Computed values

[r2SCAN+rVV10] monoclinic MnV2O6: site magnetic moment (max.) = 3.91 μB, μ_0M_s = 0.00 T, min(E_non-FM) − EFM = -1 meV per magnetic atom
[r2SCAN] CaTcO3 (R-3c, #167): site magnetic moment (max.) = 1.51 μB, μ_0M_s = 0.00 T, min(E_non-FM) − EFM = -278.3 meV per magnetic atom
[r2SCAN+rVV10] Cr2SiO4 (Fddd, #70): site magnetic moment (max.) = 2.87 μB, μ_0M_s = 0.00 T, min(E_non-FM) − EFM = -233 meV per magnetic atom
[HSE06] KTiCuAs2 (I-4m2, #119): computed bandgap energy = 1.00 eV
[r2SCAN] NiRu2Be3 (P6_3/mmc, #194): ρ_calc = 8.04 g/cm3, cohesive energy = 5.10 eV/atom, density of states at the Fermi energy = 0.72 per eV per atom
[r2SCAN+D4] AuIF8 (P-1, #2): ρ_calc = 5.26 g/cm3, E_compound − E_competing phases = 45 meV atom⁻¹
[r2SCAN] CuMg3Ni3O8 (P-1, #2): formation energy per atom = -1.81 eV/atom
[r2SCAN] Ba2RuO3(BO3) (R-3m): formation energy per atom = -2.36 eV/atom
[r2SCAN] NH4I7 (R3m, #160), spin-paired calculation: atomic volume = 36.3 Å3/atom
[r2SCAN] OsPtAs4 (P2_1/c, #14), spin-paired calculation: ρ_calc = 10.36 g/cm3, cohesive energy = 4.55 eV/atom, density of states at the Fermi energy = 0.19 per eV per atom
[PBE] LaNi2O4 (I4_1/a, #88): ρ_calc = 6.40 g/cm3, E_compound − E_competing phases = -12 meV atom⁻¹, cohesive energy = 5.53 eV/atom, density of states at the Fermi energy = 0.62 per eV per atom
[r2SCAN+rVV10] rhombohedral CrI3: ρ_calc = 5.27 g/cm3, E_compound − E_competing phases = -200 meV atom⁻¹, cohesive energy = 2.67 eV/atom; vs experiment: CrI3 (hexagonal): density = 5.32 g/cm³; CrI3 (phase not stated): cohesive energy = 2.39 eV per atom (heats of formation)
[r2SCAN] NaAgPb2 (Cmcm): atomic volume = 27.2 Å3/atom
[diffusion Monte Carlo on cohesion (with LDA's fixed nodes)] SbTeI (P3m1): DMC cohesive energy = 2.32 eV/atom
[r2SCAN] KSnS2 (R-3m): atomic volume = 25.5 Å3/atom; vs experiment: volume = 24.89 Å³/atom (diffraction)
[r2SCAN+rVV10] Sr2CrCl6 (C2/m, #12): ρ_calc = 3.06 g/cm3, E_compound − E_competing phases = 33 meV atom⁻¹, cohesive energy = 4.12 eV/atom
[r2SCAN] InAlF6 (Imma, #74): magnetic moment per atom = 0.00 μB/atom
[PBEsol+DMFT at 600 K with no U on the anions, paramagnetic] MnB2O4 (I-4, #82), double counting: following, kelvin: 600: energy gap from paramagnetic DMFT = 4.6 eV, DMFT long-time local moment along one axis in the paramagnetic state, maximum over sites = 4.8 μB, largest equal-time local moment along one axis in DMFT = 4.84 μB
[PBEsol] IrOs2O6 (P42/mnm): formation energy per atom = -0.97 eV/atom
[r2SCAN] InOsTcO6 (P-42_1m, #113): computed bandgap energy = 0.06 eV
[r2SCAN+rVV10] Cu2SeS3 (P2_1/m, #11): atomic volume = 18.1 Å3/atom
[r2SCAN+U] Mn2UO6 (P312): magnetic moment per atom = 0.22 μB/atom
[HSE06] GaGeTe (R-3m): computed lowest direct bandgap = 0.54 eV
[r2SCAN+rVV10] Cs2TlBiI6 (C2/m, #12): atomic volume = 47.6 Å3/atom